With DFT (r2SCAN), we obtain for CaCoS2O8 (space group C2/m) a largest on-site spin moment of 2.729 μ_B.
Calculations on L21 MnCo2Ge with DFT-LDA yield a DOS within ~0.2 eV of EF of 0.351 states/eV per atom, a mean Fermi speed of 4.642 10⁵ m/s, a degree of spin polarisation around EF of 71.38 %, a largest on-site spin moment of 2.912 μ_B, a magnetocrystalline anisotropy energy (positive for an easy axis) of 0.000 meV per atom and a uniaxial magnetocrystalline anisotropy constant Ku (positive for easy axis) of 0.000 MJ/m³. Experimentally, it has an ordered moment of 3.6 μB (L21, for Mn).
With SCAN, we obtain for Sc3Sn (space group Pm-3m) a DOS within ~0.2 eV of EF of 2.002 states/eV per atom and a mean Fermi speed of 2.013 10⁵ m/s.
With PBEsol+D3(BJ), we obtain for Na2H11PO8 (space group Pmn2_1) (uniaxial strain ε = -1.5% along [100]) a theoretical band-gap energy of 5.54 eV.
With DFT (PBEsol), we obtain for Mn2SnSe4 (space group I-42m) a frequency of the lowest Γ-point optical mode (negative values denote imaginary frequencies) of 44.01 cm^-1.
With SevenNet-l3i5 (machine-learned potential), we obtain for BaPbTi2O6 (space group Amm2) (remark: doubtful: it relaxed to a cell whose proportions differ from the given one's by over 8%) a formation energy of -2.70 eV/atom.
With SOGGA, we obtain for MgPt4Zn3 (space group I4/mmm) (+1.2% (100) biaxial strain) a cell volume per atom of 14.3 Å^3/atom.
Calculations on Mn3Pt5 (space group P2/m) (+0.5% (001) biaxial strain) with PET-OMat-S (machine-learned potential) yield a cell volume per atom of 15.2 Å^3/atom.
With PET-OMat-S (machine-learned potential), we obtain for LuHBrI (space group P3m1) (remark: doubtful: it includes the strain energy of another functional's geometry) a formation energy of -1.41 eV/atom.
With DFT (r2SCAN), we obtain for Ba2SbBr (space group R-3m) an incompressibility of 22 GPa.
Calculations on FePt5 (space group P4/mmm) with DFT (PBEsol) yield a magnetic moment of 0.57 μ_B/atom.
Calculations on Hf2FeCo6 (space group C2/m) (+2% biaxial strain in the (010) plane) with DFT (PBEsol) yield a DOS within ~0.2 eV of EF of 1.373 states/eV per atom, a degree of spin polarisation around EF of -52.37 %, a largest on-site spin moment of 1.957 μ_B and an average of the two in-plane principal stresses (tension taken as positive) of 6.038 GPa.
Calculations on CuNbO3 (space group P2_1/c) with DFT (r2SCAN) yield a strong-absorption onset (α = 10 μm⁻¹) of 1.577 eV, a reflectance at 589 nm of 33.36 %, a n(589 nm) of 3.043, a n(193 nm) of 2.046 and a k at 193 nm of 1.443.
Calculations on Sc4Te3Se (space group Fm-3m) with PET-MAD-S 1.6 (machine-learned potential) (remark: doubtful) yield a polycrystalline transverse sound velocity of 2.414 km/s and an elastic Debye temperature θD of 277.5 K.
Calculations on CaGeS2O8 (space group R-3m) with MACE-MPA-0 (machine-learned potential) (remark: without LO-TO splitting) yield a highest Γ-point phonon frequency of 1087 cm^-1.
Calculations on TaIrCu4 (space group F-43m) with DFT (r2SCAN) yield a formation energy of -0.17 eV/atom.
Calculations on C3H9ClPb (space group P2_1/m) with r2SCAN+rVV10+SOC yield a theoretical smallest valence-to-conduction band gap at the same k-point of 4.096 eV.
With MACE-MPA-0 (machine-learned potential), we obtain for Pt5Rh3 (space group R-3m) a frequency of the lowest Γ-point optical mode (negative values denote imaginary frequencies) of 84.10 cm^-1.
With MACE-MPA-0 (machine-learned potential), we obtain for MgTaCo4Ga2 (space group P4/mmm) a frequency of the lowest Γ-point optical mode (negative values denote imaginary frequencies) of 118.1 cm^-1.
Calculations on Rh2MnIn (space group P4/mmm) with AM05 yield a theoretical band-gap energy of 0.00 eV.
With optB88-vdW, we obtain for Sr2IrInO6 (space group C2/m) (+1.5% (001) biaxial strain) a DOS within ~0.2 eV of EF of 0.502 states/eV per atom, a degree of spin polarisation around EF of -78.18 % and a largest on-site spin moment of 1.039 μ_B.
Calculations on Sr4AuHg3 (space group Pmm2) with r2SCAN+rVV10 yield a cell volume per atom of 31.7 Å^3/atom.
Calculations on Ag5Cu3 (space group Amm2) (+1.6% uniaxial strain along [010]) with PET-OMAD-S (machine-learned potential) yield a cell volume per atom of 14.7 Å^3/atom.
Calculations on antiperovskite Sc3InN (space group Pm-3m) (at 1.5 GPa) with WC yield a cell volume per atom of 17.0 Å^3/atom. As measured, Sc3InN (Pm-3m) at ambient pressure has a volume of 17.60 Å³/atom (diffraction).
With TM, we obtain for TlPtAsO6 (space group P312) a cell volume per atom of 11.8 Å^3/atom.
With BEEF-vdW, we obtain for Al6PSb5 (space group Pmmm) (under 6 GPa pressure) a cell volume per atom of 19.6 Å^3/atom.
With DFT (r2SCAN), we obtain for Ta2Co2Al (space group P4/mbm) (+3% (001) biaxial strain) (remark: doubtful: the k-mesh, or the interpolation on it, may be too coarse) a DOS within ~0.2 eV of EF of 0.676 states/eV per atom.
With PET-OMat-S (machine-learned potential), we obtain for Sc2PdRh (space group P4/mmm) (remark: without LO-TO splitting) a highest Γ-point phonon frequency of 334 cm^-1.
Calculations on CdBH5 (space group C2/c) with SOGGA yield a me* of 0.57 mₑ.
With DFT (PBEsol), we obtain for BaSrIrMg (space group R3m) a DOS within ~0.2 eV of EF of 0.781 states/eV per atom.
Calculations on Mg2Cd2TeSe3 (space group Pm) with WC yield a theoretical band-gap energy of 1.33 eV.
Calculations on Fe2Ni9Pb (space group P4/mmm) (with the lattice vectors of Fe2Ni9Ge) with optB88-vdW yield a DOS within ~0.4 eV of EF of 0.840 states/eV per atom, a degree of spin polarisation around EF of -43.22 % and a largest on-site spin moment of 2.753 μ_B.